DFT results

According to DFT (r2SCAN), the (211) surface plane of BaBeH2F2 (Pnma) has a surface energy of 0.50 J/m².

At the r2SCAN+rVV10 level, ZnTcO3F3 (R3) shows a shear modulus of elasticity of 36 GPa and a modulus of elasticity in tension of 83 GPa.

At the DFT (r2SCAN) level, the (11-20) surface of Dy15AsO24 (R3) shows a surface energy of 1.12 J/m².

Experimentally, BiSb3Te6 (alloy, R-3m) has a band gap of 0.17 eV (FTIR absorption edge). At the hybrid DFT (HSE06) level, BiSb3Te6 (R-3m) shows a calculated band-gap energy of 0.52 eV.

At the r2SCAN+U level, the copper ruthenium oxide CuRu2O6 (Immm) shows a shear modulus of elasticity of 104 GPa and a modulus of elasticity in tension of 265 GPa.

At the DFT (r2SCAN) level, the (111) surface plane of OsTeS (P2_13) (remark: may be polar) shows a surface energy of 1.38 J/m².

According to hybrid DFT (HSE06), FeSiP6 (C2/m) has a calculated lowest direct bandgap of 0.57 eV.

According to r2SCAN+rVV10, the gadolinium iridium telluride Gd2IrTe (P2_1/m) has a shear modulus of elasticity of 34 GPa and a modulus of elasticity in tension of 89 GPa.